Simulation summary

compound	symmetry	case	theory	volume per atom [Å³ per atom]	observed
NiPdSn	I4/mmm	-	r2SCAN+rVV10	15.8	-
Y2Zr3Zn2	R3m	-	HISS	23.1	-
scheelite-type YVO₄	-	-	DFT (LDA)	11.3	YVO4 (I41/amd): volume = 13.28 Å³/atom (diffraction)
Mg₂Si	Fm-3m	-1% biaxial strain in the (111) plane	N12	19.6	unstrained Mg2Si (Fm-3m): volume = 21.34 Å³/atom (diffraction)
InAl₃N₄	Pm	-	CHGNet 0.3.0 (machine-learned potential)	11.9	-
Zn₂Si₂AsP₃	C2	-	DFT-PBEsol	19.3	-
Ba₄SrAu₂S₇O	Cm	-	DFT (r2SCAN)	26.5	-
MgZn₃Se₄	P-43m	-	HISS+SOC	23.5	-
AuAlS₂	I-42d	-	DFT-PBEsol	20.4	-
Zn₂Al₂O₅	Ima2	-	SevenNet-l3i5 (machine-learned potential)	10.2	-
PtPdSi	P4/nmm	-	DFT-PBEsol	14.3	-
HfV₃N₄	I4/mmm	-	DFT-PBEsol	9.3	-
Cs₂SrMg₂S₄	C2/m	-0.8% biaxial strain in the (001) plane	MACE-MPA-0+D3(BJ) (machine-learned potential)	28.8	-
NiSiP	F-43m	-	MACE-MPA-0 (machine-learned potential)	13.7	-
ScIn2GaN4	Pmm2	-	MS-PBEl	11.8	-
Zr₃In	Pmmm	-	r2SCAN-L	22.7	Zr3In (Pm-3m): volume = 22.18 Å³/atom (diffraction)